{"compound": "tetragonal ZrTaIr2SnSb", "space_group": "P-4m2", "method": "r2SCAN", "shear modulus [GPa]": 79, "E [GPa]": 206}
{"compound": "NiIn3", "space_group": "P42/mnm", "system": "(101) surface", "method": "the study of adsorption in HSE06+D4 (starting from r2SCAN's structures)", "ΔE_H* (HSE06+D4) [eV]": -0.26, "CO adsorption energy (HSE06+D4) [eV]": -1.40, "E_ads(H) − E_ads(CO) (HSE06+D4) [eV]": 1.14}
{"compound": "monoclinic KMgZrF7", "space_group": "P21/c", "method": "a hybrid's calculation of manganese's light (HSE06 ΔSCF on r2SCAN+U's structure, scaled to measurement)", "Mn²⁺ emission energy [eV]": 2.24}
{"compound": "triclinic LaBi8Fe7B16O48", "space_group": "P-1", "method": "a learned potential, on a structure that the potential relaxed and DFT didn't", "equilibrium volume V_0 from ML force field relaxation only (no DFT relaxation) [Å^3/atom]": 10.92, "MLFF formation energy E_form of the MLFF-optimised structure without DFT re-optimisation [eV atom⁻¹]": -2.164, "MLIP energy above competing phases (MLIP-relaxed structure, no DFT relaxation) [meV atom⁻¹]": 38}
{"compound": "triclinic CuPtO3", "space_group": "P-1", "method": "r2SCAN+U", "maximum atomic magnetic moment μ_max [Bohr magnetons]": 0.64, "magnetisation μ_0M [T]": 0.00, "ferromagnetic stabilization energy relative to the lowest competing magnetic order [meV per magnetic atom]": -21}
{"compound": "SrO", "space_group": "P63/mmc", "method": "r2SCAN", "mass density [g/cm^3]": 5.00, "decomposition energy (negative if stable) [meV atom⁻¹]": 40, "cohesive energy E_c [eV atom⁻¹]": 5.25, "experiment": "SrO (Fm-3m): cohesive energy 5.2 eV per atom (atomization enthalpy at 298 K, from measured heats, thermochemical cycle); SrO (cubic, Fm-3m): density 5.1 g/cm³ (298 K)"}
{"compound": "orthorhombic H2SiCO", "space_group": "Cmc21", "method": "r2SCAN+rVV10", "magnetic moment per atom [μB per atom]": 0.00}
{"compound": "(2 0 1)-oriented monoclinic LiCr4N5 surface", "space_group": "C2/m", "method": "r2SCAN", "WF [eV]": 4.04}